DFT results

## Mg2Cd6Se4Te3S [Cm]
MACE-MPA-0+D3(BJ) (machine-learned potential) results
E_f: -0.63 eV/atom

## PdAu intermetallic [R-3m, No. 166], Ni dopant on a Pd site, under +1% of biaxial strain in the (0001) plane ({111} on the underlying cubic axes), 1 in 16
DFT (PBEsol) results
lattice parameter a: 2.846 Å
c: 13.51 Å
mean dopant–neighbour distance over the 12 closest atoms: 2.787 Å
relative change in volume per atom: -0.501 %

## Na2Cu2TeO6 [C2/m, No. 12]
r2SCAN meta-GGA results
lattice parameter a: 5.774 Å
cell length b: 8.647 Å
c: 5.943 Å
experimental value: a = 5.706, b = 8.675, c = 5.938 Å (single crystal, single-crystal X-ray diffraction, on the paper's own axes)

## HfSiC2(11-20) slab [P3m1, No. 156], 8.4 Å film
GLLB-SC results
theoretical direct band gap: 2.599 eV